DFT results

HgBaO2 in R-3m
functional: HSE06@PBE
computed minimum vertical band gap: 4.192 eV

Li2TaNbO6 in C2
functional: RPBE
remark: doubtful: it includes the strain energy of another functional's geometry
alloy formation enthalpy from the C2/m parent compounds LiNbO3 and LiTaO3: 1.001 meV per atom

ordered Ge0.5Si0.5O2 in Cmmm, (1 0 0) face, 6.1 Å thick
functional: DFT-PBEsol
mean nearest-neighbour (NN) spacing: 1.742 angstrom
distance between the top and bottom atomic planes of the slab: 5.800 angstrom
closest atom–atom distance: 1.661 angstrom

MoPtS3Se in Pm, sheet, 3 layers
functional: r²SCAN+rVV10
E_vac − E_CBM: 5.61 eV

galena (PbS) in Fm-3m, (110) surface, 8.5 Å film
functional: DFT-PBE
mean nearest-neighbour (NN) spacing: 2.750 angstrom
distance between the top and bottom atomic planes of the slab: 6.499 angstrom
closest atom–atom distance: 2.746 angstrom

BaSiN2 in Cmce
functional: MS2
remark: doubtful: it includes the strain energy of another functional's geometry
enthalpy of formation: -1.23 eV/atom

Si3CGe2 in Imm2, (1 0 0) face, 3.6 Å thick
functional: DFT-PBEsol
surface energy: 0.93 J/m2

SnPbSe2Te in R3m, ultrathin sheet, 2-layer slab
functional: rVV10
density of states N(E) averaged over approximately EF ± 0.2 eV: 0.421 states/eV per atom

CrVMgO4 in Imma, neutral vacant Mg site, 28-atom simulation cell
functional: DFT-PBEsol
total spin magnetic moment of the cell: 6.001 Bohr magnetons
max. atomic spin moment ms: 2.673 Bohr magnetons

HfTiN in Cmmm, neutral N vacancy (next to 2 Hf and 4 Ti), 24-atom cell, from the pure elements
functional: SevenNet-l3i5 (machine-learned potential)
formation energy: 4.32 eV

Zr2Pt2Si3Ge in Pmm2
functional: MACE-MPA-0 (machine-learned potential)
Debye temperature from elastic wave velocities: 328.6 K

Ga4In2Se3S3, ultrathin sheet
functional: DFT-HSE06
computed band gap: 2.93 eV

Pb4Pt in Ccce, (0 0 1) face, 13.3 Å thick
functional: DFT-PBE
E_vac − EF: 3.84 eV

WNbS3Se in P3m1, Mo substitutional on Nb, site fraction 1/4
functional: DFT (LDA)
remark: doubtful: it includes the strain energy of another functional's geometry
substitutional energy: 0.39 eV

Pb2GeSi3C6 in P31m
functional: LAK
remark: doubtful: it includes the strain energy of another functional's geometry
enthalpy of formation: 0.63 eV/atom

Pb2AlCo2 in P-3m1
functional: DFT (LDA)
bulk modulus B0: 69 GPa

2H-SiC in P6_3mc, neutral Si on the C site, +1.5% biaxial (0001) strain, 36-atom supercell, C-rich conditions
functional: revPBE+D3
remark: doubtful: it includes the strain energy of another functional's geometry
formation energy: 4.25 eV

Sn2CuAu in P-3m1
functional: DFT-PBE
lattice constant a: 4.313 angstrom
c: 5.333 angstrom
ρ: 9.623 g cm⁻³
mean nearest-neighbour (NN) spacing: 2.720 angstrom
closest atom–atom distance: 2.667 angstrom
observed: a = 4.26, c = 5.269 Å (single crystal, X-ray diffraction)

PtIrGeSi in Pmn2_1, (1 0 0) face, 7.2 Å thick
functional: DFT-r2SCAN
density of states N(E) averaged over approximately EF ± 0.2 eV: 0.472 states/eV per atom

In4TeSe2S in P3m1, neutral In vacancy (site 2 of 4), 32-atom cell, from the pure elements
functional: vdW-DF2
remark: doubtful: it includes the strain energy of another functional's geometry
formation energy: 2.21 eV

ordered Hf0.25Zr0.5Ti0.25O2 in I-42m
functional: DFT-PBE
lattice constant a: 5.064 angstrom
c: 10.53 angstrom

MoV2O8, ultrathin sheet
functional: DFT-HSE06
remark: doubtful
ionization potential (IP): 9.48 eV

GeSiN2O in Cc, (010) surface, 11.3 Å film
functional: DFT-PBEsol
E_vac − E_CBM: 4.18 eV

pyrite-type PdSe2, Sb substitutional on Se, Sb doping level: 3.12%
functional: DFT-PBEsol
lattice constant a: 6.162 angstrom
mean distance between the dopant and its 4 nearest neighbours: 2.635 angstrom
relative change in mean atomic volume: 0.564 %

cubic double perovskite OsCaBa2O6, (1 1 0) face, 9.0 Å thick
functional: DFT-PBE
mean nearest-neighbour (NN) spacing: 2.141 angstrom
distance between the top and bottom atomic planes of the slab: 8.379 angstrom
closest atom–atom distance: 1.805 angstrom

orthorhombic TaLaO4, P substitutional on O (site 1 of 4), P doping level: 6.25%
functional: DFT-r2SCAN
total spin magnetic moment of the cell: 1 Bohr magnetons
max. atomic spin moment ms: 0.326 Bohr magnetons

B11 CuTi, (1 0 0) face, 6.2 Å thick
functional: DFT-PBE
density of states N(E) averaged over approximately EF ± 0.2 eV: 1.125 states/eV per atom

ordered Hf0.5Ti0.5O2 in P2_1/c, (0 0 1) face, 5.2 Å thick
functional: DFT-PBE
mean nearest-neighbour (NN) spacing: 1.866 angstrom
distance between the top and bottom atomic planes of the slab: 4.108 angstrom
closest atom–atom distance: 1.800 angstrom

SiGe in Iba2, (100) surface, 13.5 Å film, hydrogen-capped
functional: r²SCAN+rVV10
E_vac − E_CBM: 4.19 eV

AuZnGe2 in Pmn2_1
functional: DFT-PBE
average volume per atom: 19.0 Å³ per atom

Au3La in P6_3/mmc
functional: DFT-PBEsol
lattice constant a: 6.504 angstrom
c: 4.716 angstrom
ρ: 14.03 g cm⁻³
mean nearest-neighbour (NN) spacing: 2.961 angstrom
closest atom–atom distance: 2.905 angstrom

ordered GaSe0.5S0.5 in P-3m1, ultrathin sheet, 4-layer slab
functional: GLLB-SC
computed minimum vertical band gap: 2.455 eV